Formula	Symmetry	System	observed	Method	Remark	Highest-frequency Γ mode without LO–TO splitting [1/cm]
LiVF6	C2/m	+2.4% uniaxial strain along [001], other dimensions held	-	r2SCAN+D3(BJ)	without LO-TO splitting	690
Ca2MgS3	Cc	on the lattice of Ca2MgSe3	-	GGA-PBEsol	without LO-TO splitting	250
Ca2MgNi2	Immm	-	-	HSE	without LO-TO splitting	246
rhombohedral LaGaO3	R-3c	+3.6% uniaxial strain along [1-100]	-	r²SCAN	without LO-TO splitting	698
MoFe3Si2	P4/mmm	+1.6% uniaxial strain along [001], other dimensions held	-	GGA-PBEsol	without LO-TO splitting	420
LuGeTe	P4/nmm	-	-	PET-MAD-S 1.6 (machine-learned potential)	without LO-TO splitting	146
C3BrN	P21/m	-	-	BEEF-vdW	without LO-TO splitting	2274
Sn2PtSSe5	P3m1	at 6 GPa	-	r2SCAN+rVV10	without LO-TO splitting	320
Ga5AlN2P4	P3m1	+0.8% biaxial strain in the (11-20) plane	-	PET-OMat-S+D3(BJ) (machine-learned potential)	without LO-TO splitting	596
H4SnNI3	R3	on the lattice of H4SnNBr3	-	GGA-PBEsol	without LO-TO splitting	3240
MgZnGa6	P4/mmm	-	-	HSE	without LO-TO splitting	225
CsYS2	P63/mmc	-	-	r²SCAN	without LO-TO splitting	309
ScAl2CNO	R-3m	+1.5% uniaxial strain along [11-20]	-	r²SCAN	without LO-TO splitting	774
LaAuGa6	P4/mmm	at 20 GPa	-	GGA-PBEsol	without LO-TO splitting	327
MnPtCu2	I4/mmm	-	-	PET-OMat-S (machine-learned potential)	without LO-TO splitting	228
SrCaGe	F-43m	-	-	HSE	without LO-TO splitting	160
BeGaAlSe4	I-4	-0.8% biaxial strain in the (001) plane	-	r²SCAN	without LO-TO splitting	478
zinc-blende ZnSe	-	-3% uniaxial strain along [001]	unstrained ZnSe (zinc blende, F-43m): highest zone-centre phonon 205 cm⁻¹ (powder, 300 K, Raman scattering)	GGA-PBEsol	without LO-TO splitting	212
ZnGa3Ge4	Imm2	-	-	GGA-PBEsol	without LO-TO splitting	180
Ge7C	Pm	-	-	GGA-PBEsol	without LO-TO splitting	602
SrCaPCl	P3m1	-	-	PET-OMAD-S+D3(BJ) (machine-learned potential)	without LO-TO splitting	270
SnPbGe2	Pmc2_1	+1.6% biaxial strain in the (001) plane	-	GGA-PBEsol	without LO-TO splitting	213
dimolybdenum nitride	P-31m	on the lattice of V2N	-	HSE	without LO-TO splitting	852
CdZnSSe	P-4m2	-	-	GGA-PBEsol	without LO-TO splitting	296
Hg3ZnTe4	Amm2	at 2 GPa	-	Stillinger-Weber (force field)	without LO-TO splitting	264
AuAg3In2	Pm	-	-	SevenNet-l3i5 (machine-learned potential)	without LO-TO splitting	131
ZnPt2In	Pmm2	-	-	HSEsol	without LO-TO splitting	199
Ag2InGaTe4	I-4	at 2 GPa	-	r²SCAN	without LO-TO splitting	207
Mg3Zn3S4Te2	P3m1	-	-	PET-OMat-S (machine-learned potential)	without LO-TO splitting	380
PbGe7	P3m1	-	-	r²SCAN	without LO-TO splitting	275
NbIrRhPt	Pmmm	-	-	HSE	without LO-TO splitting	215
BaLa2Zn2	Cmmm	on the lattice of BaCa2Zn2	-	HSE	without LO-TO splitting	153